{"formula": "Li5AuCu4", "sg": "Cmmm", "xc": "PET-OMat-S (machine-learned potential)", "Hill shear modulus [GPa]": 22.83, "E_Hill [GPa]": 59.48, "Poisson's ratio νH in the Hill approximation": 0.303, "polycrystalline P-wave velocity [km/s]": 3.674, "polycrystalline shear wave velocity [km/s]": 1.953, "elastic Debye temperature θD [K]": 273.0}
{"formula": "Lu6SeS12", "sg": "No. 148", "xc": "r2SCAN+SOC", "remark": "doubtful: it includes the strain energy of another functional's geometry", "formation energy from the elements [eV per atom]": -1.7}
{"formula": "Ti2HfBi", "sg": "No. 123", "case": "on the lattice of Ti2TaBi", "xc": "HSE", "computed electronic band gap [eV]": 0.0}
{"formula": "TiV2N", "sg": "P4/nmm", "xc": "PET-OMAD-S (machine-learned potential)", "elastic stiffness coefficient c44 [GPa]": 44.80, "Poisson's ratio νH in the Hill approximation": 0.337, "polycrystalline P-wave velocity [km/s]": 7.006, "polycrystalline shear wave velocity [km/s]": 3.471, "elastic Debye temperature θD [K]": 516.0}
{"formula": "GaAl2PAs2", "sg": "No. 156", "case": "at 2 GPa", "xc": "GFN1-xTB (tight binding)", "cell volume per atom [Å³ per atom]": 22}
{"formula": "AgNCO", "sg": "No. 11", "case": "-4.5% uniaxial strain along [100]", "xc": "r2SCAN+D3(BJ)", "lattice parameter a [Å]": 3.145, "cell length b [Å]": 6.242, "c lattice constant [Å]": 5.651, "density ρ [g/cm³]": 4.490, "average nearest-neighbour interatomic distance [Å]": 1.422, "minimum distance from Ag to its nearest neighbors [Å]": 2.116, "experimental value": "AgNCO (P21/m): a = 5.474, b = 6.378, c = 3.417 Å (neutron powder diffraction, on the paper's own axes); unstrained AgNCO (P21/m): density 4 g/cm³ (293 K)"}
{"formula": "Y2NiMg", "sg": "P4/mmm", "case": "on the lattice of Y2NiZn", "xc": "HISS", "computed electronic band gap [eV]": 0.0}
{"formula": "Sr4SbPBr2", "sg": "I-4m2", "xc": "LDA", "remark": "doubtful", "average high-frequency dielectric constant": 7.236, "isotropically averaged refractive index n(λ → ∞)": 2.690}
{"formula": "CaScB4", "sg": "No. 191", "xc": "PET-OMat-S (machine-learned potential)", "remark": "without LO-TO splitting", "maximum zone-center phonon frequency (no LO-TO splitting) [1/cm]": 660}
{"formula": "Ba2ZrNbO6", "sg": "No. 225", "case": "at 6 GPa", "xc": "HSE", "density of states within about 0.2 eV of the Fermi energy [states/eV per atom]": 0.185}
{"formula": "SrCu2SiSe2Te2", "sg": "No. 5", "xc": "GGA-PBEsol", "electron effective mass m* [m_e]": 0.38}
{"formula": "ScNiCuAl", "sg": "No. 216", "xc": "GGA-PBEsol", "cell volume per atom [Å³ per atom]": 14}
{"formula": "HfPtCuIn", "sg": "No. 216", "xc": "r²SCAN", "cell volume per atom [Å³ per atom]": 17}
{"formula": "In3Al2P5", "sg": "No. 119", "xc": "GGA-PBEsol", "elastic stiffness coefficient c13 [GPa]": 58.43, "elastic stiffness coefficient c33 [GPa]": 104.6, "elastic stiffness coefficient c44 [GPa]": 48.16, "Poisson's ratio νH in the Hill approximation": 0.288, "Vickers hardness (empirical model) [GPa]": 5.560, "polycrystalline P-wave velocity [km/s]": 5.595}
{"formula": "Pt5SnSi", "sg": "No. 123", "xc": "GGA-PBEsol", "intrinsic resistivity at 300 K [μΩ-cm]": 17}
{"formula": "V2Cu3Zn", "sg": "P4/mmm", "xc": "r²SCAN", "computed electronic band gap [eV]": 0.0}
{"formula": "NbWMo2Si8", "sg": "Pmmm", "xc": "GGA-PBEsol", "remark": "without LO-TO splitting", "maximum zone-center phonon frequency (no LO-TO splitting) [1/cm]": 433}
{"formula": "AcZn2PAs4", "sg": "No. 121", "xc": "GGA-PBEsol", "formation energy from the elements [eV per atom]": -0.4}
{"formula": "GaS", "sg": "No. 160", "xc": "r2SCAN+D3(BJ)", "lattice parameter a [Å]": 3.576, "c lattice constant [Å]": 23.19, "density ρ [g/cm³]": 3.947, "average nearest-neighbour interatomic distance [Å]": 2.326, "minimum distance from Ga to its nearest neighbors [Å]": 2.325, "first-shell Ga bond distance (max.) [Å]": 2.434, "experimental value": "a = 3.601, c = 23.38 Å (3-layer polytype, powder, X-ray diffraction); GaS (P63/mmc): density 3.86 g/cm³ (298 K)"}
{"formula": "TiV2Ru", "sg": "Immm", "xc": "PET-MAD-S 1.6 (machine-learned potential)", "remark": "without LO-TO splitting", "maximum zone-center phonon frequency (no LO-TO splitting) [1/cm]": 321}
{"formula": "SrCaAl4O8", "sg": "No. 6", "xc": "vdW-DF", "enthalpy of mixing ΔH_mix from the P21/m end members CaAl2O4 and SrAl2O4 [meV per atom]": 7.421}
{"formula": "WAu2Ag", "sg": "No. 123", "xc": "vdW-DF3-opt1", "computed electronic band gap [eV]": 0.0}
{"formula": "Sr2ZrPdO6", "sg": "No. 225", "xc": "LC-ωPBE", "computed electronic band gap [eV]": 8.8}
{"formula": "MoIr5Al4", "sg": "No. 123", "xc": "GGA-PBEsol", "density ρ [g/cm³]": 14.23, "average nearest-neighbour interatomic distance [Å]": 2.589, "lattice parameter a [Å]": 2.907, "c lattice constant [Å]": 16.08, "average Mo-site bond length (12 nearest neighbors) [Å]": 2.808}